First-principles data

1. inverse perovskite La3InO, point defect Cd(In), 1 in 8: LDA (remark: doubtful: it includes the strain energy of another functional's geometry) substitutional energy 0.8 eV
2. cubic ScNi4Cu in F-43m, point defect v(Ni)^{0}, 24-atom cell: HSE06 spin polarization P close to the Fermi level -26.15 %, net spin magnetisation per cell 6.548 μB, maximum local spin moment 0.758 μB
3. hexagonal Hf2W2C3Si in P63/mmc: HSE06 mean density of states in a window of roughly ±0.4 eV centred on EF 0.286 states/eV per atom
4. monoclinic ZrPtSSe3 in Cm: rVV10 volume per atom 24 Å³ per atom
5. orthorhombic SrCrMn2F8 in Cmmm, (010) facet, 11.1 Å film: LDA (remark: not the ground state; doubtful: it includes the strain energy of another functional's geometry) specific surface energy 0.4 J/m2
6. monoclinic InGaAlP3 in P21, point defect v(P)^{0} (next to 1 Al, 2 Ga and 1 In), 24-atom cell: HSE06 (remark: doubtful: a hybrid seldom loses a moment, so this one has probably kept a false state from its start) computed largest gap near EF 1.235 eV, computed HOMO-LUMO gap 0.000 eV, net spin magnetisation per cell 0.000 μB, maximum local spin moment 0.000 μB
7. BiSF in Pnma, sheet, 2 layers: LDA E_vac − E_CBM 4.4 eV
8. tetragonal SnZn2Sb2 in I4cm, (100) facet, 16.6 Å film: GGA-PBEsol mean density of states in a window of roughly ±0.2 eV centred on EF 0.271 states/eV per atom
9. Ta3AlC2 MAX phase, point defect Sc(Ta) (3-fold site), 1 in 24: GGA-PBEsol mean density of states in a window of roughly ±0.4 eV centred on EF 0.259 states/eV per atom
10. hexagonal LaBr3 in P63/m: sX-LDA computed smallest valence-to-conduction band gap at the same k-point 4.284 eV [experimental value: band gap 5.9 eV]
11. tetragonal Ba5Pb3O8 in I4mm: PBEsol+D3(BJ) (remark: doubtful: it includes the strain energy of another functional's geometry) formation enthalpy -2.0 eV/atom
12. rhombohedral Ag3Cu7 in R-3m: PET-OMAD-S (machine-learned potential) B0 139 GPa
13. HfTiSe3Te in P21/m: r2SCAN+D3(BJ) mean density of states in a window of roughly ±0.4 eV centred on EF 0.319 states/eV per atom
14. tetragonal Y2Sb in P4/nmm, (100) facet, 11.0 Å film: HISS+SOC (remark: doubtful: it includes the strain energy of another functional's geometry) specific surface energy 1.0 J/m2
15. Al3AsSb2 in I-4m2, (100) surface, 10.6 Å film: HSE06 computed energy band gap 1.0 eV
16. orthorhombic KO2Cl in Cmcm, point defect P(O), 12.5% P: GGA-PBEsol net spin magnetisation per cell 1 μB, maximum local spin moment 0.283 μB
17. tetragonal CoNi2Al2 in I4/mmm: r²SCAN formation enthalpy -0.5 eV/atom
18. Nb4N5 in I4/m: AM05 mean density of states in a window of roughly ±0.4 eV centred on EF 0.246 states/eV per atom
19. rhombohedral ordered Sr0.5Ca0.5Sn3 in R-3m, (10-11) facet, 11.5 Å film: N12 mean density of states in a window of roughly ±0.2 eV centred on EF 0.405 states/eV per atom
20. monoclinic K2NaInP2 in C2/c, point defect Se(P), 1 in 8: GGA-PBEsol (remark: doubtful: the moment doesn't fit the electron count, so bands are partly filled on this k-mesh) net spin magnetisation per cell 0.555 μB, maximum local spin moment 0.044 μB
21. monoclinic ZrVO4 in P2/c, point defect Zr(V)^{0}, 24-atom cell: r²SCAN net spin magnetisation per cell 3 μB, maximum local spin moment 0.833 μB
22. B1 InN: GGA-PBEsol mean density of states in a window of roughly ±0.4 eV centred on EF 0.187 states/eV per atom
23. triclinic La6CN2 in P-1: HSE06 (remark: doubtful: it includes the strain energy of another functional's geometry) formation enthalpy -0.7 eV/atom
24. trigonal MoVS3Te in P3m1: LDA mean density of states in a window of roughly ±0.4 eV centred on EF 0.383 states/eV per atom, spin polarization P close to the Fermi level -22.75 %, maximum local spin moment 0.719 μB